Computed values

AgH₄AsO₄ (space group No. 10); MACE-MPA-0+D3(BJ) (machine-learned potential) (remark: without LO-TO splitting); highest optical phonon frequency at Γ 3676 cm-1
Co2Al5 (space group P63/mmc), +3% biaxial strain in the (0001) plane; EAM (force field); volume 13.9 Å^3/atom [measured: unstrained Co2Al5 (P63/mmc): volume = 13.67 Å³/atom (diffraction)]
orthorhombic zinc germanium nitride, (001)-plane biaxial strain: +1%; optB88-vdW; calculated lowest direct bandgap 1.602 eV [measured: unstrained ZnGeN2 (Pna21): band gap = 3.4 eV (direct)]
ordered PbSe₀.₂Te₀.₈ (space group No. 166), uniaxial strain ∥ [112̄0]: -3%; GFN1-xTB (tight binding); energy relative to the unstrained structure 4.509 meV/atom; stress along the uniaxial loading direction (positive for tension) -1.600 GPa
ordered Ge₀.₇₅Si₀.₂₅O₂ (space group No. 65); DFT-PBE; relative energy E_rel (reference: Immm ordering) -2.671 meV/atom
BiGaSe₂Te (space group No. 160); PET-OMat-S (machine-learned potential) (remark: doubtful: it includes the strain energy of another functional's geometry); formation energy per atom -0.27 eV/atom
AsPN2Br4 (space group Cm); PBE+D3(BJ); calculated band gap 2.04 eV
Hf₃SiO₈ (space group No. 71), uniaxial strain ∥ [010]: +1.6%; mBJ; calculated lowest direct bandgap 4.652 eV